tetragonal barium titanate (No. 99) was studied in GW (G₀W₀@PBE), where its calculated energy gap equals 3.34 eV. In experiments on BaTiO3 (P4mm), the band gap is 3.3 eV (perovskite, approximate).
rhombohedral MgZnNBr (No. 160) was studied in LDA, where its V/N equals 14.5 Å³/atom.
orthorhombic W$_3$Nb$_5$ (No. 35) was studied in PET-OMat-S (machine-learned potential), where its B$_0$ equals 207 GPa.
Within PBEsol, cubic Rh (rhodium) (No. 225) is found to have a Fermi-level density of states of 1.260 states/eV per atom, a Fermi velocity averaged over the Fermi surface of 6.285 10⁵ m/s, a G$_{VRH}$ of 165.6 GPa, a VRH-averaged elastic modulus E of 416.4 GPa, a C$_{11}$ of 448.6 GPa and a C$_{12}$ of 205.0 GPa. In experiments on it, the shear modulus is 153 GPa, the Young's modulus is 386 GPa (293 K, 99% purity), the C11 is 412.6 GPa (single crystal, 300 K) and the C12 is 194 GPa (single crystal).
HfSi2N4 (Pm) was studied in PET-MAD-S 1.6 (machine-learned potential), where its heat of formation equals -1.25 eV per atom.
Within SevenNet-0 (machine-learned potential), CuAu-ordered Ga$_2$PAs (-3% biaxial strain in the (001) plane) is found to have an energy relative to the unstrained structure of 11.73 meV per atom and an average in-plane normal stress (+ tensile, − compressive) of -2.859 GPa.
T2-V$_5$B$_2$Si was studied in LDA, where its V/N equals 10.7 Å³/atom. In the lab, V5B2Si (I4/mcm) shows a volume of 11.38 Å³/atom (diffraction).
rhombohedral ReSSe (No. 160) was studied in PBE+D3(BJ), where its C$_{13}$ equals 38.05 GPa, its C$_{33}$ equals 63.09 GPa and its C$_{44}$ equals 10.35 GPa.
Within MACE-MPA-0 (machine-learned potential), monoclinic Pt$_3$IrSi$_4$ (No. 6) (+3% biaxial strain in the (001) plane) is found to have a V/N of 15.5 Å³/atom.
PdAu (R-3m) (+3.6% biaxial strain in the (10-10) plane) was studied in revPBE, where its calculated energy gap equals 0.00 eV.
GeBiSbS4 (I-4m2) (at 2 GPa) was studied in PBEsol, where its V/N equals 22.4 Å³/atom.
tetragonal Li$_2$BaGa$_2$ (No. 139) was studied in PET-OMAD-S (machine-learned potential) (remark: without LO-TO splitting), where its highest phonon wavenumber at q = 0 (without LO–TO splitting) equals 293 cm⁻¹.
Within MACE-MPA-0 (machine-learned potential), trigonal CaZnO$_2$ (No. 156) is found to have a B$_0$ of 88 GPa.
Within PBE, monoclinic MoReTe$_4$ (No. 8) is found to have a DOS within ~0.2 eV of E$_F$ of 0.434 states/eV per atom.
tetragonal Hf$_3$ZrO$_8$ (No. 115) was studied in PBEsol, where its V/N equals 10.9 Å³/atom.
Within rev-vdW-DF2, monoclinic CuMoP$_2$S$_6$ (No. 5) is found to have a largest single-site spin moment (m$_{max}$) of 2.105 Bohr magnetons.
SnGe3Se4 (Pm) (+2% uniaxial strain along [100], other dimensions held) was studied in rev-vdW-DF2, where its energy relative to the unstrained structure equals 0.962 meV per atom and its uniaxial stress (+ tensile, − compressive) equals 0.691 GPa.
Within PBEsol, an isolated sheet of SnGeSe$_2$ (+1.2% biaxial strain in its plane) (remark: doubtful: the k-points may have missed a band edge, or a crossing of bands) is found to have an ionization potential of 4.92 eV.
Within HSE06@PBE, tetragonal GaAl$_2$As$_3$ (No. 119) (on the lattice of GaAl2P3) is found to have a calculated lowest direct bandgap of 2.226 eV.
Ni2GeSi (Pmm2) (-1% biaxial strain in the (001) plane) was studied in PBEsol, where its V/N equals 11.9 Å³/atom.
Within PBEsol, orthorhombic TiSi$_3$O$_8$ (No. 65) is found to have a lowest q = 0 optical phonon frequency ν$_{opt}$ (minus sign if imaginary) of 141.8 cm⁻¹ and an average ε$_∞$ of 4.577.
tetragonal InGaP$_2$ (No. 115) (on the lattice of InGaAs2) was studied in PBE, where its avg. NN distance r$_{NN}$ equals 2.555 Å and its avg. NN distance at the P site (4 neighbors) equals 2.587 Å.
Within PBE, cubic Sc$_3$InN$_4$ (No. 221) (-2.4% biaxial strain in the (001) plane, other dimensions held) (remark: without LO-TO splitting) is found to have a highest phonon wavenumber at q = 0 (without LO–TO splitting) of 572 cm⁻¹.
Within MACE-MPA-0 (machine-learned potential), orthorhombic Ge$_5$S$_2$Se$_3$ (No. 71) is found to have a V/N of 21.8 Å³/atom.